Calculations on NbSi4W [C2/m] with WC yield a density of states within about 0.2 eV of the Fermi energy of 0.265 states/eV per atom. With PET-OMat-S (machine-learned potential), we obtain for 6H-ZnS [P63mc] (-3% biaxial strain in the (0001) plane) a total energy per atom referenced to zero strain of 17.50 meV/atom and a mean in-plane stress σ∥ (positive = tensile) of -4.782 GPa. With r2SCAN, we obtain for Al2P7Sc5 [C2/m] (+2% biaxial strain in the (010) plane, other dimensions held) a mean nearest-neighbour distance of 2.594 Å, a d_min(P–first shell) of 2.524 Å and a largest P–ligand distance in the first coordination shell of 2.755 Å. With HSEsol, we obtain for CaO3Ti [P4mm] (on the lattice of PbTiO3) a calculated electronic band gap of 3.87 eV. When unstrained CaO3Ti (Pnma) is measured, the band gap is 3.5 eV (powder). Calculations on PRu2 [Pnma] (-0.5% biaxial strain in the (001) plane) with PBEsol yield a volume of 12.9 Å³ per atom. When unstrained PRu2 (Pnma) is measured, the volume is 13.09 Å³/atom (diffraction). With SevenNet-l3i5 (machine-learned potential), we obtain for Cd2HgS4Zn [P3m1] (-3% uniaxial strain along [11-20]) a volume of 24.7 Å³ per atom. Calculations on As2CoNiSi2 [R3m] with PET-OMat-S (machine-learned potential) (remark: doubtful: it relaxed to a cell whose proportions differ from the given one's by over 8%) yield an elastic stiffness c44 of 19.25 GPa. With PBEsol, we obtain for FePtPdNi [R3m] (+1% biaxial strain in the (10-10) plane) a net spin moment of 1.01 μB per atom.